DFT results

Mn3CuLi2O8 (C2/m, #12) / PBE / mean atomic volume: 10.1 Å³/atom
magnesium silver antimonide (MgAgSb) (F-43m, #216) / r2SCAN+rVV10 / mean atomic volume: 24.3 Å³/atom [observed: MgAgSb (I-4c2): volume = 22.27 Å³/atom (diffraction)]
RbGeBr3 (R3m) / r2SCAN+rVV10 / mean atomic volume: 33.7 Å³/atom [observed: RbGeBr3 (Pna21): volume = 34.80 Å³/atom (diffraction)]
MoNbSr2O6 (P-1, #2) / HSE06 / mean atomic volume: 12.9 Å³/atom
orthorhombic La2CoO4 (Cmce) / r2SCAN+U / mean atomic volume: 13.9 Å³/atom [observed: volume = 13.50 Å³/atom (diffraction)]
MgH2F4 (C2/m, #12) / r2SCAN+rVV10 / mean atomic volume: 9.4 Å³/atom
LuCmO3 (Pnma, #62) / r2SCAN / mean atomic volume: 14.1 Å³/atom
BaLiP7 (Ama2, #40) / r2SCAN / mean atomic volume: 24.4 Å³/atom
Co2Ag3F7 (P1, #1) / r2SCAN+U / mean atomic volume: 13.0 Å³/atom
Al4Rh7Ti2 (R-3m, #166) / r2SCAN / mean atomic volume: 13.7 Å³/atom
AlNi4Si (Pmc21, #26) / r2SCAN / mean atomic volume: 10.9 Å³/atom
SnCo2GeS6 (P42cm, #101) / r2SCAN / mean atomic volume: 22.8 Å³/atom